First-principles data

Q: What does r2SCAN+U give for the bismuth scandium molybdenum oxide Bi7ScMo6O30 (space group R-3)?
A: The mean atomic volume is 13.5 A^3/atom.

Q: What does r²SCAN give for LiTc6Ir intermetallic (space group P-6m2)?
A: The mean atomic volume is 13.8 A^3/atom.

Task: estimate the r2SCANh result for CdGa18P18S (space group R3) (spin polarization neglected).
Answer: mean atomic volume 20.4 A^3/atom

Q: What does r²SCAN give for the cobalt aluminum oxide CoAl3O6 (space group R3)?
A: The mean atomic volume is 8.5 A^3/atom.

Task: estimate the r²SCAN result for ThMgAsN (space group P3m1).
Answer: mean atomic volume 20.7 A^3/atom

Task: estimate the r²SCAN result for TiNbRu2 intermetallic (space group P4/mmm).
Answer: mean atomic volume 15.0 A^3/atom

Q: What does r²SCAN give for beryllium phosphorus nitride (space group I-42d)?
A: The mean atomic volume is 8.5 A^3/atom.

Task: estimate the PBEsol result for the technetium ruthenium silicide TcRuSi (space group I4mm).
Answer: mean atomic volume 12.9 A^3/atom

Task: estimate the r²SCAN result for TiNiPt2 intermetallic (space group P4/mmm).
Answer: mean atomic volume 13.9 A^3/atom

Q: What does r2SCAN+U give for the potassium copper oxide KCu3O4 (space group P4/mmm)?
A: The mean atomic volume is 14.4 A^3/atom.

Task: estimate the r²SCAN result for RbPbNb3WO12 (space group R3m).
Answer: mean atomic volume 14.0 A^3/atom

Task: estimate the r²SCAN result for holmium monosulfide (space group Fm-3m).
Answer: mean atomic volume 20.5 A^3/atom
In the lab, HoS (Fm-3m) shows a volume of 20.10 Å³/atom (diffraction).

Task: estimate the r²SCAN result for the vanadium tungsten phosphide VWP4 (space group Cm).
Answer: mean atomic volume 14.2 A^3/atom

Task: estimate the r2SCAN+U result for the zinc tungsten oxide Zn3W3O8 (space group Cm).
Answer: mean atomic volume 11.2 A^3/atom

Task: estimate the r²SCAN result for GeSeS (space group C2).
Answer: mean atomic volume 38.1 A^3/atom

Task: estimate the r²SCAN result for Ti2Fe3Co3 intermetallic (space group P-6m2).
Answer: mean atomic volume 12.3 A^3/atom

Task: estimate the HSE06 result for HgCd2ZnSb4 (space group P21).
Answer: mean atomic volume 28.3 A^3/atom

Q: What does r2SCAN+rVV10 give for CrMoSe2S2 (space group Pmc2_1)?
A: The mean atomic volume is 18.9 A^3/atom.

Q: What does r2SCAN+rVV10 give for WTe2 (space group R-3m)?
A: The mean atomic volume is 26.1 A^3/atom.

Task: estimate the r²SCAN result for the titanium tantalum aluminum germanide TiTa4AlGe2 (space group I4/mcm).
Answer: mean atomic volume 16.5 A^3/atom

Task: estimate the r²SCAN result for HgBe4Te4S (space group R3m).
Answer: mean atomic volume 23.2 A^3/atom

Q: What does r²SCAN give for LiSiB3 (space group R-3m)?
A: The mean atomic volume is 11.6 A^3/atom.

Task: estimate the r²SCAN result for Y2Cu2Ge3 (space group Cmcm).
Answer: mean atomic volume 18.2 A^3/atom

Task: estimate the r²SCAN result for Si3Se5S (space group P42/m).
Answer: mean atomic volume 40.4 A^3/atom

Q: What does r²SCAN give for In2GeTe3 (space group Imm2)?
A: The mean atomic volume is 29.6 A^3/atom.

Q: What does r²SCAN give for Ca9Pd (space group Cmcm)?
A: The mean atomic volume is 38.5 A^3/atom.

Q: What does r²SCAN give for the barium hafnium tantalum oxide Ba3Hf4Ta4O21 (space group P3c1)?
A: The mean atomic volume is 14.2 A^3/atom.

Q: What does r²SCAN give for Ti8O5N3F8 (space group P4/mmm)?
A: The mean atomic volume is 10.7 A^3/atom.

Task: estimate the r2SCAN+D4 result for ZrNb2 intermetallic (space group P6_3/mmc).
Answer: mean atomic volume 19.9 A^3/atom

Task: estimate the r2SCAN+rVV10 result for cadmium tin nitride (space group R-3m).
Answer: mean atomic volume 12.6 A^3/atom

Q: What does HSE06 give for LiB3O2N2 (space group P2_1/m)?
A: The mean atomic volume is 10.6 A^3/atom.

Q: What does r2SCAN+rVV10 give for Mg3CdTe4 (space group P-4m2)?
A: The mean atomic volume is 33.7 A^3/atom.